Calculated properties

| crystal | symmetry | theory | remark | average volume per atom [Å³/atom] | measured |
|---|---|---|---|---|---|
| V4Co2Ni2Si3Ge | Fmm2 | SevenNet-l3i5 (machine-learned potential) | - | 14 | - |
| K2AgSbCl6 | Fm-3m | DFT-PBE | - | 31 | - |
| Mo6RhNi | Pm-3 | DFT-PBE | - | 15 | - |
| TiSiO4 (titanium orthosilicate) | F-43m | DFT-r2SCAN | doubtful: the cell's symmetry or starting geometry may have kept it from a lower structure | 20 | - |
| InBi | P63/mmc | DFT-PBE | - | 32 | InBi (P4/nmm): volume = 29.88 Å³/atom (diffraction) |
| ThNi | Pnma | DFT-r2SCAN | - | 22 | volume = 21.61 Å³/atom (diffraction) |
| ordered Sn0.25Ge0.75 | P3m1 | PET-OMAD-S (machine-learned potential) | - | 26 | - |
| ZnZr2NiIn | Cmmm | DFT-PBE | - | 18 | - |
| rutile (titanium(IV) oxide) | - | RPBE | - | 11 | volume = 10.41 Å³/atom (diffraction) |
| MgSn2O5 | Cmcm | rigid-ion Morse (force field) | - | 13 | - |
| GaAlNP | P3m1 | PET-MAD-S 1.6 (machine-learned potential) | - | 15 | - |
| MoSSe | Cm | rev-vdW-DF2 | - | 19 | - |
| bcc elemental iron | Im-3m | CHGNet 0.3.0 (machine-learned potential) | - | 12 | volume = 11.64 Å³/atom (10 K, diffraction) |
| K2AlF5 (dipotassium pentafluoroaluminate) | P4/mmm | DFT-r2SCAN | - | 16 | volume = 16.45 Å³/atom (diffraction) |
| ordered Ta0.5Nb0.5C | P-6m2 | PET-MAD-S 1.6 (machine-learned potential) | - | 13 | - |
| In2Al8P5Sb4As | Cm | DFT-PBEsol | - | 25 | - |
| HfSnGeSiO8 | P-1 | MACE-MPA-0 (machine-learned potential) | - | 11 | - |
| CuSnO2 | P4mm | DFT (LDA) | - | 14 | - |
| B2 MgAu | - | PET-MAD-S 1.6 (machine-learned potential) | - | 18 | volume = 17.31 Å³/atom (diffraction) |
| MnVO4 | P21/c | MACE-MPA-0 (machine-learned potential) | - | 11 | - |
| MgPbTi2O6 | I4mm | MACE-MPA-0 (machine-learned potential) | - | 14 | - |
| Cs4SnTeS3 | R3m | DFT-PBEsol | - | 40 | - |
| Hf3AlN | Cmcm | DFT-PBEsol | - | 16 | - |
| Mg2CdHgTe4 | Cm | PET-OMat-S (machine-learned potential) | - | 36 | - |